DFT results

Q: What does r²SCAN+rVV10 give for Be12Se15Zn4 (space group I-43m, cubic)?
A: The V/N is 17.8 Å³/atom.

Task: estimate the r2SCAN meta-GGA result for Cu4Ga3IrTe8 (space group P-4).
Answer: V/N 26.8 Å³/atom

Q: What does r2SCAN meta-GGA give for CoN (space group F-43m)?
A: The V/N is 9.6 Å³/atom.

Q: What does r2SCAN meta-GGA give for As3CoMo2 (space group P21/m, monoclinic)?
A: The V/N is 15.6 Å³/atom.

Q: What does r2SCAN meta-GGA give for SrZr5SbN3 (space group I-4m2)?
A: The V/N is 18.6 Å³/atom.

Q: What does r2SCAN meta-GGA give for CLu4N16Na2P2Si7 (space group Cm, monoclinic)?
A: The V/N is 11.7 Å³/atom.

Task: estimate the r2SCAN meta-GGA result for N5ScZr3 (space group Cm, monoclinic).
Answer: V/N 13.1 Å³/atom

Q: What does r²SCAN+rVV10 give for HN6Rb2Re3 (space group P63/mcm, hexagonal)?
A: The V/N is 12.7 Å³/atom.

Q: What does SCAN give for Al4RhRu5Sc2 (space group P-3m1, trigonal)?
A: The V/N is 14.1 Å³/atom.

Task: estimate the r²SCANh result for GePt35S36 (space group Pmm2, orthorhombic).
Answer: V/N 18.6 Å³/atom

Task: estimate the r2SCAN meta-GGA result for Ba3Be2O8Sr3 (space group C2, monoclinic).
Answer: V/N 16.1 Å³/atom

Task: estimate the rev-vdW-DF2 result for CuZnGa2Al(NH3)Se5S (space group Pmn21).
Answer: V/N 19.2 Å³/atom

Task: estimate the r²SCAN+rVV10 result for B20Er3Ho3Ta4 (space group P6/mmm, hexagonal).
Answer: V/N 10.4 Å³/atom

Task: estimate the r²SCAN+rVV10 result for MoTe5O18 (space group P21).
Answer: V/N 11.9 Å³/atom

Task: estimate the r²SCANh result for InGa2Sb3 (space group Cmc21).
Answer: V/N 30.5 Å³/atom

Q: What does r2SCAN meta-GGA give for Ge3Nd5Ru (space group Pnma, orthorhombic) (spin-unpolarized)?
A: The V/N is 26.0 Å³/atom.

Task: estimate the r2SCAN meta-GGA result for Bi4O12Si2Ti (space group I-42d, tetragonal).
Answer: V/N 15.1 Å³/atom

Q: What does r2SCAN meta-GGA give for N8O24Sr16Ta6TcU (space group P1, triclinic)?
A: The V/N is 14.9 Å³/atom.

Task: estimate the r2SCAN meta-GGA result for Ba2GaScSe5 (space group Cmc21, orthorhombic).
Answer: V/N 28.6 Å³/atom

Q: What does HSE06 hybrid DFT give for MgN2W (space group R3m, rhombohedral)?
A: The V/N is 9.7 Å³/atom.

Task: estimate the r2SCAN meta-GGA result for Mo2O8Th (space group I4/m, tetragonal).
Answer: V/N 19.1 Å³/atom
As measured, Mo2O8Th (Pbca) has a volume of 16.53 Å³/atom (diffraction).

Q: What does r2SCAN meta-GGA give for La3Ni4Sm (space group Pmm2, orthorhombic)?
A: The V/N is 22.2 Å³/atom.

Task: estimate the r2SCAN meta-GGA result for La3Tm2Ru2 (space group C2/c).
Answer: V/N 27.5 Å³/atom

Q: What does r2SCAN meta-GGA give for CuLaSb2 (space group P4/nmm, tetragonal)?
A: The V/N is 26.4 Å³/atom.

Q: What does r2SCAN meta-GGA give for AuInTi (space group F-43m, cubic)?
A: The V/N is 20.7 Å³/atom.

Q: What does r2SCAN meta-GGA give for Bi2C2GaTi4 (space group P63/mmc, hexagonal)?
A: The V/N is 17.2 Å³/atom.

Q: What does r2SCAN meta-GGA give for beta-B3Si?
A: The V/N is 10.2 Å³/atom.

Task: estimate the HSE06 hybrid DFT result for Cr2O9Ti2V2 (space group P-3c1, trigonal).
Answer: V/N 10.0 Å³/atom

Task: estimate the r²SCAN+rVV10 result for LuSb2Sc (space group P-3m1, trigonal).
Answer: V/N 27.1 Å³/atom

Q: What does r2SCAN meta-GGA give for MoNaO3 (space group Pnma, orthorhombic)?
A: The V/N is 11.3 Å³/atom.

Q: What does r²SCAN+U give for CrFeMnO4 (space group Imma, orthorhombic)?
A: The V/N is 10.9 Å³/atom.

Q: What does r²SCAN+rVV10 give for BK3S5Sn (space group P-1, triclinic)?
A: The V/N is 27.3 Å³/atom.